PBEsol run on monoclinic ScInSe₃ (#11) (remark: doubtful) finished: average high-frequency dielectric constant = 8.272, directionally averaged long-wavelength refractive index = 2.876
r2SCAN run on FeCoAl2 (Fm-3m), at 10 GPa finished: electronic DOS in a window of about ±0.2 eV centered on the Fermi energy = 0.655 states/eV per atom, mean magnitude of the group velocity on the Fermi surface = 3.730 10⁵ m/s, shear modulus (VRH average) = 160.8 GPa, VRH-averaged elastic modulus E = 394.3 GPa, elastic constant C11 = 418.2 GPa, elastic constant C12 = 151.2 GPa
PBEsol run on tetragonal Ti₃Au (#123), under biaxial strain of +2% in the (001) plane, other dimensions fixed (remark: without LO-TO splitting) finished: highest phonon wavenumber at q = 0 (without LO–TO splitting) = 266 cm⁻¹
BLYP run on YPd2Al3 (P6/mmm) finished: theoretical band-gap energy = 0.0 eV
r2SCAN+SOC run on Mg4Cu3Ga (P4/mmm) finished: E_form = -0.1 eV per atom
PET-OMat-S (machine-learned potential) run on rhombohedral Sc₂Co₃Ga (#166), under uniaxial strain of +1% in the [1-100] direction, other dimensions fixed (remark: without LO-TO splitting) finished: highest phonon wavenumber at q = 0 (without LO–TO splitting) = 328 cm⁻¹
optB88-vdW run on trigonal BaLaCd₂Zn₂ (#164) finished: E_form = -0.4 eV per atom
HSE06 run on tetragonal Cs₂KRbS₂ (#115) finished: E_form = -1.1 eV per atom
HSE06 run on tetragonal Lu₂GeMoO₈ (#82), fixed La₂GeMoO₈ cell finished: theoretical minimum direct band gap = 3.704 eV
TM run on hexagonal MgMoN₂ (#194), uniaxial strain ε = +2% along [0001] finished: volume = 10 A^3/atom [observed: unstrained MgMoN2 (P63/mmc): volume = 9.68 Å³/atom (298 K, diffraction)]
HSE06 run on Ti2RhZn (Fm-3m) finished: E_form = -0.5 eV per atom
PBEsol run on orthorhombic YZn₃Ru₂ (#65), fixed YZn₃Co₂ cell (remark: without LO-TO splitting) finished: highest phonon wavenumber at q = 0 (without LO–TO splitting) = 338 cm⁻¹
PET-MAD-S 1.6 (machine-learned potential) run on tetragonal V₂Ru₃In (#123) finished: volume = 15 A^3/atom
LDA run on orthorhombic WAlO₄ (#65), uniaxial strain ε = -1.5% along [001] finished: electronic DOS in a window of about ±0.2 eV centered on the Fermi energy = 0.216 states/eV per atom
PBEsol run on TiSi3C4 (R3m) finished: E_form = -0.2 eV per atom
PBEsol run on orthorhombic Zr₂NbIr (#40), fixed Ta₂NbIr cell finished: electron-phonon coupling strength λ = 0.586, electron mean free path at room temperature = 3.130 nm
HSE06 run on tetragonal Rh₂CoAl₃ (#123) finished: elastic constant C13 = 127.9 GPa, elastic constant C33 = 235.3 GPa, elastic constant C44 = 127.7 GPa, largest on-site spin moment = 1.322 μ_B, ν_VRH = 0.244, polycrystalline longitudinal sound velocity = 6.613 km/s
PET-OMAD-S (machine-learned potential) run on rhombohedral TaNbCuAl₃ (#160) finished: lowest ω_opt(Γ) (< 0 if imaginary) = 98.56 cm⁻¹
HSE06 run on monoclinic Ba₃Ca₃Se₅S (#8) (remark: doubtful) finished: me* = 0.40 mₑ
PBEsol run on cubic NaAg₃ZrSe₄ (#215), +1% equibiaxial strain in (111) finished: ε(0) = 8
r2SCAN run on orthorhombic Zn₂CdS₂Se (#36) finished: density = 4.788 g/cm³, mean nearest-neighbor separation = 2.391 Å, a = 12.04 Å, cell parameter along the b axis = 6.883 Å, lattice constant c = 6.466 Å, mean distance between the zinc site and the 4 closest atoms = 2.369 Å
HSE06 run on rhombohedral aluminium monoxycarbide (Al₂CO) (#166), under biaxial strain of +2.25% in the (10-10) plane, other dimensions fixed finished: theoretical minimum direct band gap = 1.461 eV
OFR2 run on tetragonal Ga₂PN (#123), +1.2% equibiaxial strain in (001) finished: volume = 13 A^3/atom
LDA run on cubic CaSiO3 perovskite (Pm-3m), +2% uniaxial strain along [001] finished: elastic strain energy = 3.242 meV per atom, uniaxial stress (tension positive) = 5.751 GPa
PBEsol run on hexagonal KErPo₂ (#194) finished: spin polarization near EF = -86.15 %, largest on-site spin moment = 2.606 μ_B
HSE06 run on tetragonal CuGa₃As₂Te₂ (#115) finished: theoretical band-gap energy = 1.0 eV
r2SCAN+rVV10 run on alpha-germanium(II) sulfide, shear strain of +3% between the [010] and [100] directions finished: lowest ω_opt(Γ) (< 0 if imaginary) = 43.55 cm⁻¹
r2SCAN run on tetragonal YScGa (#129) finished: volume = 24 A^3/atom
r2SCAN+rVV10 run on monoclinic TaNiSi (#12) finished: electronic DOS in a window of about ±0.2 eV centered on the Fermi energy = 0.435 states/eV per atom
HSE06 run on monoclinic V₂NbC₂ (#15) finished: electronic DOS in a window of about ±0.2 eV centered on the Fermi energy = 0.368 states/eV per atom
r2SCAN+D4 run on rhombohedral Ga₄BAs₅ (#160), uniaxial strain ε = +1% along [11-20] finished: volume = 21 A^3/atom
PET-OMat-S (machine-learned potential) run on trigonal Mo₃TiC₂Ge₂ (#156) finished: volume = 13 A^3/atom